Calculations on orthorhombic IrRh$_{2}$Al$_{3}$ (Cmmm, No. 65) with PET-OMAD-S (machine-learned potential) yield a V/N of 13.2 Å³ per atom.
Calculations on monoclinic ordered Mg$_{0.5}$Zn$_{0.5}$O (C2/m, No. 12) (uniaxially strained by +1% along [010]) with MACE-MPA-0 (machine-learned potential) yield a V/N of 10.0 Å³ per atom.
With PBEsol, we obtain for tetragonal BaSr$_{2}$Hf$_{3}$O$_{9}$ (P4/mmm, No. 123) a V/N of 13.9 Å³ per atom.
With CHGNet 0.3.0 (machine-learned potential), we obtain for rhombohedral Al$_{2}$NP (R3m, No. 160) (-0.75% (0001) biaxial strain) (remark: doubtful: it relaxed to a cell whose proportions differ from the given one's by over 8%) a V/N of 15.0 Å³ per atom.
With SevenNet-0 (machine-learned potential), we obtain for Na3ClI2 (P-3m1) a V/N of 30.5 Å³ per atom.
Calculations on orthorhombic BaTiSe$_{3}$ (Amm2, No. 38) with PBEsol yield a V/N of 25.3 Å³ per atom.
With PBE+U, we obtain for rhombohedral CdMn$_{6}$CrO$_{12}$ (R-3, No. 148) a V/N of 10.5 Å³ per atom.
Calculations on V2Nb3CN4 (Immm) with PBEsol yield a V/N of 9.8 Å³ per atom.
With AM05, we obtain for zinc-blende MgSe a V/N of 27.0 Å³ per atom.
When GaN (P63mc) is measured, the volume is 11.52 Å³/atom (diffraction). Calculations on orthorhombic GaN (Fmm2, No. 42) with rev-vdW-DF2 yield a V/N of 13.8 Å³ per atom.
Calculations on Ta2WCo9 (R3m) (+1.5% uniaxial strain along [11-20]) with r²SCAN+rVV10 yield a V/N of 11.5 Å³ per atom.
With PET-OMat-S (machine-learned potential), we obtain for monoclinic MgZn$_{2}$S$_{3}$ (Cc, No. 9) a V/N of 21.2 Å³ per atom.
With PET-OMAD-S (machine-learned potential), we obtain for orthorhombic PtAl$_{4}$ (Ccce, No. 68) a V/N of 17.3 Å³ per atom.
Calculations on orthorhombic Li$_{5}$PS$_{4}$Cl$_{2}$ (Amm2, No. 38) with LAK yield a V/N of 18.6 Å³ per atom.
In the lab, NaMgF3 (Pnma) shows a volume of 11.29 Å³/atom (300 K, diffraction). Calculations on cubic perovskite NaMgF$_{3}$ with LDA yield a V/N of 11.4 Å³ per atom.
Calculations on Cd2Zn5O7 (R3m) with vdW-DF-cx yield a V/N of 13.0 Å³ per atom.
With PBE, we obtain for monoclinic YSc$_{6}$N$_{7}$ (C2/m, No. 12) a V/N of 12.0 Å³ per atom.
With PBE, we obtain for CaSrTi2O6 (P4mm) a V/N of 12.2 Å³ per atom.
Experiment gives CsPbI3 (Pnma) a volume of 44.39 Å³/atom (293 K, diffraction). Calculations on beta-CsPbI$_{3}$ with PBEsol yield a V/N of 47.0 Å³ per atom.
Calculations on tetragonal K$_{3}$Ta$_{2}$NbO$_{9}$ (P4/mmm, No. 123) with PBE yield a V/N of 12.9 Å³ per atom.
In experiments on unstrained Cs4CdNi3F12 (R-3m), the volume is 16.70 Å³/atom (diffraction). With PET-OMat-S+D3(BJ) (machine-learned potential), we obtain for rhombohedral Cs$_{4}$CdNi$_{3}$F$_{12}$ (R-3m, No. 166) (+3.6% (0001) biaxial strain) a V/N of 17.8 Å³ per atom.
Calculations on SnGe3 (P3m1) (+1.6% biaxial strain in the (0001) plane) with LDA yield a V/N of 25.2 Å³ per atom.
Calculations on orthorhombic ordered In$_{0.5}$Ga$_{0.5}$ (Aem2, No. 39) with r2SCAN yield a V/N of 24.0 Å³ per atom.
Calculations on rhombohedral ordered Cd$_{0.5}$Hg$_{0.5}$Se (R3m, No. 160) (-2% (0001) biaxial strain) with LDA yield a V/N of 27.4 Å³ per atom.